hybrid DFT (HSE06) predicts that LiHCO3 (space group Cc) has a formation energy of -1.58 eV per atom.
DFT (r2SCAN) gives PbCr2S4 (space group Fd-3m) a formation energy of -0.83 eV per atom.
hybrid DFT (HSE06) predicts that triclinic BeCu3I5 (space group P1, triclinic) has a computed band gap of 3.59 eV.
DFT (r2SCAN) predicts that orthorhombic B4CeV4 (space group Immm, orthorhombic) (remark: the magnetic order is undecided) has a magnetic moment of 0.00 μB per atom.
HSEsol predicts that NiAs-type MgTe (space group P63/mmc) has a computed least direct gap of 2.83 eV, a computed band gap with spin-orbit coupling of 1.23 eV, a density of 4.93 g/cm³ and an energy above competing phases of 10 meV/atom. Measurements on MgTe (F-43m) find a band gap of 3.5 eV (quoted in the Experimental column of Table 1). Measurements on MgTe (phase not stated) find a density of 3.86 g/cm³ (hexagonal). Measurements on MgTe (zincblende, F-43m) find a band gap of 3.4 eV (direct, low temperature).
r2SCAN+U gives cubic manganese dioxide (space group Fd-3m, cubic) a largest atomic moment of 2.70 μB. As measured, MnO2 (P42/mnm) has an ordered moment of 2.34 μB (for Mn).
HSEsol gives CuCdBS3 (space group Cc) a computed least direct gap of 2.46 eV, a density of 4.65 g/cm³ and an energy above competing phases of 67 meV/atom.
DFT (r2SCAN) gives hexagonal thallium(I) orthovanadate (space group P63mc, hexagonal) a volume of 20.9 Å³ per atom.
hybrid DFT (HSE06) predicts that rhombohedral As3BiTe6 (space group R-3m, rhombohedral) has a computed band gap of 0.58 eV.
DFT-PBE gives HfCo3B2 (space group P6/mmm) a shear modulus of 158 GPa and a Young's modulus of 394 GPa.
DFT (r2SCAN) predicts that rhombohedral lithium hexafluoroaluminate (space group R-3, rhombohedral) has a density of 2.84 g/cm³ and a cohesive energy of 4.81 eV/atom.
hybrid DFT (HSE06) gives Cu3BS3 (space group R-3) a computed least direct gap of 2.52 eV, a density of 3.73 g/cm³ and an energy above competing phases of 68 meV/atom.
DFT-PBEsol predicts that monoclinic Cr2O8TaW (space group P2, monoclinic) has a magnetic moment of 0.00 μB per atom.
DFT (r2SCAN) predicts that inverse spinel magnesium ferrite (space group Imma, orthorhombic) has a magnetic moment of 0.00 μB per atom. Experimentally, MgFe2O4 (spinel, Fd-3m) has a saturation moment per atom of 0.157 μB (0 K).
DFT (r2SCAN) gives tetragonal As4BaKMn4 (space group P4/mmm, tetragonal) a magnetic moment of 0.00 μB per atom.
DFT-PBEsol gives Fe2O(AsO4) (space group Cc) a density of 4.57 g/cm³.
DFT (r2SCAN) predicts that hexagonal Cs3S2Se (space group P-62m, hexagonal) has a density of 3.58 g/cm³, an energy above competing phases of 11 meV/atom and a cohesive energy of 2.87 eV/atom.
DFT (r2SCAN) predicts that B33 HfNi has a bulk modulus of 162 GPa.
r2SCAN+D4 gives monoclinic AsCl3O2 (space group P21, monoclinic) a computed least direct gap of 2.85 eV.
r2SCAN+rVV10 gives CaAl2Si2-type As2BaCd2 a shear modulus of 30 GPa and a Young's modulus of 77 GPa.
r2SCAN+U predicts that rhombohedral iron(III) sulfate has a formation energy of -1.60 eV per atom. As measured, Fe2(SO4)3 (R-3) has a formation enthalpy of -2580.3 kJ/mol (hexagonal, 298 K).
DFT (r2SCAN) predicts that hexagonal Ba2Ca3Mg (space group P63/mmc, hexagonal) has a volume of 47.8 Å³ per atom.
DFT (r2SCAN) gives monoclinic As4Ba2CoMn3 (space group C2/m, monoclinic) a density of 5.83 g/cm³, an energy above competing phases of 37 meV/atom, a cohesive energy of 3.86 eV/atom and a states at Fermi level of 0.06 per eV per atom.
DFT (r2SCAN) gives tetragonal Cu2O4Zn (space group I41/a, tetragonal) a formation energy of -0.85 eV per atom.
DFT (r2SCAN) predicts that monoclinic CFe8Zn (space group C2/m, monoclinic) has a formation energy of 0.08 eV per atom.
DFT (r2SCAN) gives orthorhombic CsKPdPo2 (space group Pmmn, orthorhombic) a formation energy of -0.80 eV per atom.
DFT (r2SCAN) gives orthorhombic Al2Hf4Ni (space group Cmmm, orthorhombic) a formation energy of -0.36 eV per atom.
hybrid DFT (HSE06) gives YBO3 (space group C2221) a computed least direct gap of 6.43 eV.
DFT (r2SCAN) predicts that hexagonal GdGe4Th (space group P6/mmm, hexagonal) has a volume of 22.3 Å³ per atom.
hybrid DFT (HSE06) gives NaCu2SbS4 (space group I-42m) a formation energy of -0.49 eV per atom.
DFT (r2SCAN) gives LaNi3Si2 (space group P6/mmm) a density of 6.93 g/cm³, an energy above competing phases of 117 meV/atom, a cohesive energy of 5.13 eV/atom and a states at Fermi level of 0.81 per eV per atom.
DFT (r2SCAN) gives cubic CaIr (space group Pm-3m, cubic) a formation energy of -0.07 eV per atom.